crystal  space group  case  method  remark  result  experiment
GaAl2P3  P3m1  -1.5% biaxial strain in the (11-20) plane, other dimensions held  PBEsol  -  calculated smallest direct gap 2.073 eV  -
BaSnP2O8  C2/m  -4.5% uniaxial strain along [010], other dimensions held  HSE06  -  calculated smallest direct gap 5.906 eV  unstrained BaSnP2O8 (C2/m): optical gap = 3.65 eV (UV absorption edge, UV-Vis absorption)
PbFe2HfO6  R3  -  mBJ  -  calculated smallest direct gap 1.944 eV  -
antifluorite Rb2S  -  -  WC  -  calculated smallest direct gap 2.504 eV  -
AlAuAsI  R3m  (0001) biaxial strain, ε∥ = +1.6%, ε⊥ = 0  HSE06@PBE  -  calculated smallest direct gap 1.564 eV  -
Lu3GaO6  Cm  -  PBEsol  -  calculated smallest direct gap 2.623 eV  -
CdZn2Mg3O6  P31m  -  HSEsol  -  calculated smallest direct gap 2.869 eV  -
alpha-quartz SiO2  P3121  -0.5% biaxial strain in the (0001) plane  HSE06  -  calculated smallest direct gap 7.747 eV  unstrained SiO2 (P42/mnm): optical gap = 8.75 eV (single crystal, 290 K, optical absorption threshold)
SbFeO2F2  C2/c  under biaxial strain of +2% in the (100) plane  HSE06  -  calculated smallest direct gap 2.315 eV; largest spin moment on one atom 4.284 μB  -
Ti2ZrBa3O9  P4/mmm  under biaxial strain of -1.5% in the (100) plane  HSE03  -  calculated smallest direct gap 3.180 eV  -
WCu2S2Se2  P2  under uniaxial strain of +3% in the [010] direction  B3LYP  -  calculated smallest direct gap 2.751 eV  -
thiogallate-type Al2CdSe4  -  under biaxial strain of +2.4% in the (001) plane  PBE0@PBE  -  calculated smallest direct gap 3.597 eV  Al2CdSe4 (I-4): optical gap = 2.95 eV (assuming a direct transition, at room temperature, by optical transmittance and reflectance, on a single crystal)
GaLuO3  P63/mmc  -  LDA  -  calculated smallest direct gap 2.590 eV  -
Ga4In4ScY3N12  P3m1  with the lattice vectors of Y3ScIn4Al4N12  LAK  -  calculated smallest direct gap 2.349 eV  -
ordered Hf0.5Zr0.5O2  P-4m2  applied [001]–[110] shear of +4.5%  r2SCAN  -  calculated smallest direct gap 4.940 eV  -
Nb2TaP3  Fdd2  applied [010]–[001] shear of +3%  PBEsol  doubtful: the gap is so narrow that the bands may be crossed or inverted  calculated smallest direct gap 0.046 eV  -